rutile tin(IV) oxide(001) (P42/mnm, tetragonal), 4.8 Å thick
functional: PBE0@PBE
calculated smallest direct gap: 3.006 eV
measured: bulk SnO2 (rutile, P42/mnm): band gap = 3.8 eV (powder, UV-vis-NIR diffuse reflectance)

MgZnPI(11-20) (P3m1, trigonal), 6.4 Å thick
functional: optB88-vdW
calculated smallest direct gap: 1.763 eV

MgCdS2(11-20) (P3m1, trigonal), 8.2 Å thick
functional: hybrid DFT (HSE06)
calculated smallest direct gap: 3.483 eV

InAl4Sb5(11-20) (R3m, rhombohedral), 8.9 Å thick
functional: revPBE
calculated smallest direct gap: 1.285 eV

BiSb (bismuth antimonide) (R3m, rhombohedral)
functional: PBE0@PBE
calculated smallest direct gap: 0.960 eV

SrCO3 (strontium carbonate) (Pnma, orthorhombic), (110) surface, 5.6 Å thick
functional: DFT-PBE
calculated smallest direct gap: 3.537 eV

Sc2BiSbSe4Te2 (Cm, monoclinic), isolated sheet, 1 ML
functional: PBE+D3(BJ)
calculated smallest direct gap: 1.404 eV

ScAlSe3 (P3m1, trigonal), isolated sheet, 1 ML
functional: HSEsol
calculated smallest direct gap: 1.840 eV

PbSe (lead monoselenide) (Cmcm, orthorhombic), isolated sheet, 4-layer slab
functional: PBE0@PBE
calculated smallest direct gap: 1.976 eV
measured: bulk PbSe (rocksalt, Fm-3m): smallest direct gap = 0.29 eV (300 K)

Mg2ZnSTe2 (P3m1, trigonal)
functional: HSE06@PBE
calculated smallest direct gap: 1.291 eV

ScCu2InO4 (C2/m), (010) surface, 4.9 Å film
functional: HSEsol
calculated smallest direct gap: 1.874 eV

InAlAsSb (P3m1), (11-20) surface, 6.4 Å film
functional: DFT-PBEsol
calculated smallest direct gap: 0.817 eV